Simulation summary

| Formula | Space group | System | Method | Remark | Result | lab value |
|---|---|---|---|---|---|---|
| PtS2 | - | sheet | HSE06@PBE | - | electron affinity (EA) 4.3 eV | - |
| orthorhombic AlCu | Pmmn | - | DFT (PBE) | - | formation energy from the elements -0.2 eV/atom | AlCu (C2/m): formation enthalpy -9.5 kcal/mol (298 K) |
| tetragonal TiNbO4 | I-4m2 | - | DFT (PBE) | - | electronic density of states near the Fermi level (within about 0.2 eV) 0.581 states/eV per atom; spin polarization near the Fermi level 73.27 %; max. atomic spin moment ms 0.411 μ_B | - |
| hexagonal MoSeTe | P-6m2 | bromine at the selenium position, 1 in 8 | B3LYP | doubtful: the step to a band edge, which was taken from another method's bands, may not hold here | calculated widest band gap in the vicinity of the Fermi level 0.713 eV; calculated highest occupied to lowest unoccupied eigenvalue gap 0.713 eV | - |
| rhombohedral NiFe | R-3m | neutral vacant nickel site, 32-atom cell, Ni-rich | PET-OMat-S (machine-learned potential) | - | E_f 1.9 eV | - |
| orthorhombic ordered Hf0.25Zr0.5Ti1.25N | Amm2 | - | r2SCAN meta-GGA | doubtful: it includes the strain energy of another functional's geometry | formation energy from the elements -1.4 eV/atom | - |
| tetragonal HfZrCN | P4/mmm | titanium at the hafnium position, 1 in 8 | DFT (PBE) | - | cell parameter a 3.263 Å; c 4.599 Å; average nearest-neighbor distance at the 6-coordinate dopant site 2.301 Å; ΔV/V (per-atom volumes) -0.820 % | - |
| rhombohedral MgInAlO4 | R3m | - | DFT (PBEsol) | - | conduction-band effective mass 0.30 m_e | - |
| orthorhombic CaCl2 | Pnnm | - | PET-OMat-S (machine-learned potential) | - | volume 29 Å^3/atom | volume 28.09 Å³/atom (diffraction) |
| orthorhombic Au3Bi | Pmmn | - | DFT-LDA | - | electronic density of states near the Fermi level (within about 0.2 eV) 0.445 states/eV per atom | - |
| Sn2GeSi | R3m | (11-20) surface, 6.5 Å film, hydrogen-capped | DFT (PBEsol) | doubtful: it includes the strain energy of another functional's geometry | surface energy referenced to the bulk and molecular H2 0.350 J/m^2 | - |
| trigonal PtBi2 | P31m | lead at the bismuth position (site 1 of 3), 16.7% Pb | DFT (PBE) | - | electronic density of states near the Fermi level (within about 0.4 eV) 0.431 states/eV per atom | - |
| MoOSe | P213 | neutral Mo-on-Se antisite, 24-atom cell, from the pure elements | rev-vdW-DF2 | doubtful: it includes the strain energy of another functional's geometry | E_f 2.3 eV | - |
| β-Sn | I4_1/amd | (100) slab, 11.6 Å film | PBE+SOC | - | electronic density of states near the Fermi level (within about 0.2 eV) 0.529 states/eV per atom | - |
| alpha-CuInSe2 | - | (110) slab, 4.1 Å film | DFT-LDA | - | ionization energy 5.6 eV | CuInSe2 (I-42d): ionisation energy 5.65 eV (single crystal, (011) face, photoelectron spectroscopy) |
| Ta | Im-3m | - | RPBE | - | electronic density of states near the Fermi level (within about 0.4 eV) 1.333 states/eV per atom | - |
| rhombohedral VGe2Sb | R3m | - | PET-MAD-S 1.6 (machine-learned potential) | without LO-TO splitting | ω_max(Γ) 256 cm⁻¹ | - |
| orthorhombic Cu3CdAl8 | Cmmm | silver at the copper position (site 2 of 2), 1 in 6 | DFT (PBE) | doubtful: it includes the strain energy of another functional's geometry | substitution energy E_sub 0.5 eV | - |
| monoclinic Nb6C5 | - | (110) slab, 4.5 Å film | MACE-MPA-0 (machine-learned potential) | - | surface energy γ 2.4 J/m^2 | - |
| zinc-blende Si0.5Ge0.5 | - | (110) slab, 9.8 Å film, hydrogen-capped | HSE06@PBE | - | electron affinity (EA) 3.2 eV | - |
| monoclinic ordered MoS1.5Se0.5 | P2_1/m | - | DFT-LDA | - | calculated smallest direct gap 1.246 eV | - |
| orthorhombic Na2PtO2 | Immm | - | DFT (PBE) | - | cell parameter a 3.174 Å; b 4.650 Å; c 9.595 Å; crystallographic density Dx 6.403 g/cm3; mean nearest-neighbor separation 2.182 Å; separation of the closest pair of atoms 2.068 Å | a = 3.119, b = 4.585, c = 9.588 Å (diffraction, on the paper's own axes) |
| EuZn2PAs | P3m1 | (11-20) surface, 4.1 Å film | r2SCAN meta-GGA | - | ionization energy 3.4 eV | - |
| rhombohedral PbSnSeTe | R3m | (11-20) slab, 6.7 Å film | LAK | - | ionization energy 4.5 eV | - |